rev-vdW-DF2 gives ZrNbGe2Sb2 (P4mm) a formation energy of -0.49 eV per atom. PET-OMat-S (machine-learned potential) gives Na7LiTe4 (P-43m) a formation energy of -0.94 eV per atom. LDA predicts that W2O2IBr3 (P1) has a formation energy of -1.56 eV per atom. BLYP+SOC predicts that MgAgAlTe3 (Cm) (remark: doubtful: it includes the strain energy of another functional's geometry) has a formation energy of -0.65 eV per atom. SevenNet-0 (machine-learned potential) predicts that KCO2H (Cmcm) has a formation energy of -1.36 eV per atom. Experiment gives KCO2H (Cmcm) a formation enthalpy of -679.7 kJ/mol (298.15 K, critically evaluated thermochemical data). PBEsol gives HfNb3S6 (R-3) a formation energy of -1.19 eV per atom. LDA gives chalcopyrite AgAlSe2 a formation energy of -0.58 eV per atom. HSE06 predicts that LaLu2Y3Bi6 (C2/m) has a formation energy of -1.10 eV per atom.